Calculated properties

1. TlSe-type thallium indium disulfide: HSE06 computed band gap 1.51 eV [lab value: TlInS2 (layered, C2/c): band gap = 2.28 eV (fundamental absorption edge)]
2. fluorite-type In2Au, +3% biaxial strain in the (111) plane, other dimensions held: PET-MAD-S 1.6 (machine-learned potential) energy relative to the unstrained cell 16.45 meV/atom, mean in-plane stress, positive in tension 3.423 GPa
3. AlSrGeH [P3m1, #156], +2% biaxial strain in the (0001) plane: PBE energy relative to the unstrained cell 6.849 meV/atom, mean in-plane stress, positive in tension 2.789 GPa, hole mass (harmonic mean over directions) 0.750 m_e
4. In [I4/mmm]: PBEsol elastic constant C13 43.26 GPa, elastic constant C33 50.09 GPa, elastic constant C44 13.33 GPa, Poisson's ratio (Hill average) 0.453, longitudinal speed of sound in a polycrystal 2.596 km/s, transverse speed of sound in a polycrystal 0.761 km/s [lab value: C13 = 40.4 GPa (tetragonal, single crystal, 300 K, adiabatic), C33 = 44.9 GPa (tetragonal, single crystal), C44 = 6.5 GPa (single crystal), Poisson's ratio = 0.455 (A6 (tetragonal)), longitudinal speed of sound = 2.56 km/s (polycrystal, 293 K), transverse speed of sound = 710 m/s (A6 (tetragonal))]
5. AlYN2 [P3m1, #156], +2% biaxial strain in the (0001) plane: LDA (remark: doubtful) hole mass (harmonic mean over directions) 2.240 m_e
6. AuYO2 [P63/mmc, #194]: PET-OMAD-S (machine-learned potential) bulk modulus 121 GPa
7. PbFCl-type SrFCl: PBEsol bulk modulus 54 GPa [lab value: bulk modulus = 61 GPa]
8. 3C-SiC [F-43m], at 5 GPa: PBEsol on HSE06 bands+SOC electron mobility at 300 K (mean over directions) 2176 cm²/(V s), hole mobility at 300 K (mean over directions) 162.4 cm²/(V s) [lab value: SiC (3C, F-43m): hole mobility = 100 cm²/(V s) (298 K, low doping); SiC (F-43m) at ambient pressure: electron mobility = 800 cm²/(V s) (295 K, Hall mobility)]
9. sphalerite zinc selenide: PBEsol bulk modulus 66 GPa [lab value: bulk modulus = 62.5 GPa]
10. Zn2SrAs2 [P-3m1, #164]: PET-OMAD-S (machine-learned potential) volume 21.8 Å³/atom
11. AlBP2 [R3m, #160]: PBEsol transverse speed of sound in a polycrystal 5.239 km/s, elastic Debye temperature 687.9 K
12. zincblende cadmium sulfide, +3% biaxial strain in the (001) plane: PBEsol (remark: without LO-TO splitting) highest zone-center phonon 233 cm-1 [lab value: CdS (F-43m): highest zone-centre phonon = 246 cm⁻¹ (film, 4.1 nm, 100 K, in situ resonant Raman)]
13. RuCu2Al [P-3m1]: PBEsol elastic constant C33 336.1 GPa, elastic constant C44 68.86 GPa, Drude plasma energy (mean over directions) 5.729 eV, Drude plasma energy (in the basal plane) 6.144 eV, Drude plasma energy (along c) 4.793 eV, resistivity times mean free path, ρλ (mean over directions) 7.698 10⁻¹⁶ Ω m²
14. Zr4Al2CN [P-3m1]: r2SCAN elastic constant C33 240.1 GPa, elastic constant C44 108.8 GPa, Poisson's ratio (Hill average) 0.213, longitudinal speed of sound in a polycrystal 7.024 km/s, transverse speed of sound in a polycrystal 4.243 km/s, elastic Debye temperature 544.3 K
15. Rb6TeSe2 [Immm]: PBE0@PBE computed band gap 3.39 eV
16. K2Te (potassium telluride) [Fm-3m, #225]: GW (G0W0@PBE) computed smallest direct gap 3.788 eV
17. NaN3 (sodium azide) [R-3m, #166]: PBEsol hole mass (harmonic mean over directions) 2.232 m_e, elastic constant C11 34.88 GPa, elastic constant C12 12.61 GPa, elastic constant C13 20.33 GPa, elastic constant C33 96.11 GPa
18. A15 Mo3Ge: PBEsol density of states within about 0.2 eV of the Fermi level 0.519 states/eV per atom
19. B4 zinc oxide, at 7.5 GPa: GW (G0W0@PBE) computed band gap 1.93 eV [lab value: ZnO (adamantine, P63mc) at ambient pressure: band gap = 3.3 eV (300 K)]
20. wurtzite aluminum nitride: PET-OMAD-S (machine-learned potential) mean lattice thermal conductivity at 300 K 298.2 W/(m K), lattice thermal conductivity across the c axis at 300 K 310.8 W/(m K), lattice thermal conductivity along the c axis at 300 K 273.1 W/(m K), mean lattice thermal conductivity at 300 K with a single isotope of each element 298.6 W/(m K) [lab value: thermal conductivity = 285 W/(m K) (300 K), thermal conductivity = 285 W/(m K) (295 K), thermal conductivity = 260 W/(m K) (wurtzite)]
21. SnPtAuIn [P3m1, #156]: PBEsol volume 21.0 Å³/atom
22. rhombohedral KNbO3 [R3m]: PBEsol electron effective mass 0.65 m_e
23. PtIrW2 [Pmm2, #25]: PBE density of states within about 0.2 eV of the Fermi level 0.501 states/eV per atom, mean Fermi velocity 5.263 10⁵ m/s
24. cubic lithium iodide: GW (G0W0@LDA) computed band gap 6.21 eV [lab value: band gap = 6.1 eV (NaCl structure)]